Calculated properties

We ran DD-PBE0 on rhombohedral elemental selenium (R-3) and found that its computed E_g (direct) is 2.478 eV. As measured, Se (P3221) has a smallest direct gap of 1.95 eV (at an unstated temperature).
When Mn₂La₂O₃Te₂ (I4/mmm) ((100) in-plane biaxial strain of -2.4%, no out-of-plane cell relaxation) is calculated with hybrid DFT (HSE06), the computed E_g (direct) is 2.239 eV, the maximum local spin moment is 4.206 μB, the strain energy is 12.89 meV per atom and the mean in-plane stress σ_∥ (positive = tensile) is -4.521 GPa.
When PdLaSb (F-43m) is calculated with TASK, the computed E_g (direct) is 1.173 eV.
When ordered Ge₀.₅Sn₀.₅O₂ (Cc) is calculated with hybrid DFT (HSE06), the computed E_g (direct) is 4.533 eV.
We ran DFT (r2SCAN) on RhNaO₂ (Fd-3m) and found that its computed E_g (direct) is 1.822 eV. In the lab, RhNaO2 (R-3m) shows a band gap of 1.8 eV (298 K, UV-vis diffuse reflectance).
When CuLuO₂ (P6₃/mmc) (-1% (10-10) biaxial strain) is calculated with MS0, the computed E_g (direct) is 2.864 eV.
We ran DFT (LDA) on AlKSe₂ (I4/mcm) and found that its computed E_g (direct) is 2.988 eV.
We ran LDA (VWN) on PtS₂ (platinum disulphide) (R-3m) (-3.6% (0001) biaxial strain) and found that its computed E_g (direct) is 0.962 eV.
We ran B1WC on AuRaSeF (P4/nmm) and found that its computed E_g (direct) is 1.111 eV.
We ran DFT (r2SCAN) on SnCu₂Cl₆ (R-3) and found that its computed E_g (direct) is 1.065 eV.
We ran DFT (r2SCAN) on CaMg3Se4 (Cm) (-3.6% uniaxial strain along [010]) and found that its computed E_g (direct) is 3.177 eV.
We ran hybrid DFT (HSE06) on Sr2CuO2F (R-3m) and found that its computed E_g (direct) is 4.104 eV.